{"compound": "tetragonal silicon disulfide", "space_group": "I4̄2d, no. 122", "system": "[110]–[001] shear strain: +2.4%", "method": "DD-r²SCANH", "computed band-gap energy [eV]": 5.0}
{"compound": "tetragonal silicon carbide", "space_group": "I4̄, no. 82", "expt.": "SiC (phase not stated): Poisson's ratio 0.19 (ceramic, sintered), Knoop hardness 2600 kgf/mm² (298 K), longitudinal speed of sound 12099 m/s, or 12.099 km/s (ceramic), transverse speed of sound 7.8 km/s (ceramic, armour-grade tile, density 3.154 g/cm3, ultrasonic)", "method": "DFT-r2SCAN", "elastic tensor component C33 [GPa]": 395.4, "elastic tensor component C44 [GPa]": 198.9, "polycrystalline Poisson's ratio ν (Hill average)": 0.175, "hardness (Vickers, empirical estimate) [GPa]": 24.84, "aggregate compressional wave velocity VP [km s⁻¹]": 11.62, "speed of sound (shear waves, polycrystal) [km s⁻¹]": 7.298}
{"compound": "chalcopyrite cadmium germanium arsenide", "system": "under 2 GPa", "method": "DFT-HSE06", "mean atomic volume [Å3/atom]": 25}
{"compound": "cubic Zn₂La", "space_group": "Fd3̄m, no. 227", "expt.": "Zn2La (Imma): formation enthalpy -101.1 kJ/mol (powder, 298 K, solution calorimetry in liquid tin)", "method": "PET-OMat-S (machine-learned potential)", "enthalpy of formation [eV/atom]": -0.3}
{"compound": "Co3Cu2Pd2Ni", "space_group": "P-4m2", "method": "DFT-r2SCAN", "mean atomic volume [Å3/atom]": 12}
{"compound": "cubic Ba₂RuCoO₆", "space_group": "Fm3̄m, no. 225", "method": "DFT-PBEsol", "remark": "doubtful", "589 nm reflectivity [%]": 30.75, "imaginary part of the refractive index at 589 nm": 1.394}
{"compound": "hexagonal vanadium monoselenide", "space_group": "P6₃/mmc, no. 194", "expt.": "volume 16.59 Å³/atom (diffraction)", "method": "DFT-PBEsol", "remark": "not the ground state", "mean atomic volume [Å3/atom]": 17}
{"compound": "tetragonal Sc₅Bi₄S", "space_group": "I4/mmm, no. 139", "system": "lattice parameters set to Sc₅Sb₄S values", "method": "PET-OMat-S (machine-learned potential)", "bulk modulus B [GPa]": 77}
{"compound": "TaI3Br", "space_group": "C2/m", "method": "rVV10", "bulk modulus B [GPa]": 20}
{"compound": "rhombohedral Ni₃N₂", "space_group": "R3̄c, no. 167", "method": "DFT-PBEsol", "electronic density of states near the Fermi level (within about 0.2 eV) [states/eV per atom]": 1.116}
{"compound": "tetragonal Pt₂Ag₃", "space_group": "I4/mmm, no. 139", "method": "DFT-HSE06", "lowest q = 0 optical phonon frequency ν_opt (minus sign if imaginary) [cm-1]": 51.76}
{"compound": "monoclinic tristrontium tungstate", "space_group": "C2/m, no. 12", "system": "(010)-plane biaxial strain: +1%", "method": "DFT-HSE06", "d_max from W to its first coordination shell [angstrom]": 1.934, "(010) out-of-plane strain [%]": -0.799}